Calculated properties

Task: estimate the r²SCAN result for B1 yttrium nitride.
Answer: average volume per atom 14.7 Å^3/atom
As measured, YN (Fm-3m) has a volume of 14.50 Å³/atom (diffraction).

Q: What does PET-OMAD-S (machine-learned potential) give for GeSi2N4 in Cc (+1% biaxial strain in the (001) plane)?
A: The average volume per atom is 10.3 Å^3/atom.

Q: What does GGA-PBE give for Sn2PbBaO6 in P4/mmm?
A: The average volume per atom is 14.7 Å^3/atom.

Task: estimate the PET-MAD-S 1.6 (machine-learned potential) result for Ge2HfNbO6 in I4mm (at 6 GPa).
Answer: average volume per atom 13.0 Å^3/atom

Q: What does PBE+D3(BJ) give for β-gallium nitride?
A: The average volume per atom is 11.5 Å^3/atom.
Experimentally, GaN (P63mc) has a volume of 11.52 Å³/atom (diffraction).

Q: What does MACE-MPA-0+D3(BJ) (machine-learned potential) give for Mg4GeSiO8 in F-43m?
A: The average volume per atom is 9.9 Å^3/atom.

Q: What does r2SCAN+D3(BJ)-ATM give for SnSc2CdO6 in P-6m2?
A: The average volume per atom is 13.1 Å^3/atom.

Task: estimate the GGA-PBE result for MgLa2O4 in I4/mmm (+0.8% uniaxial strain along [110]).
Answer: average volume per atom 13.9 Å^3/atom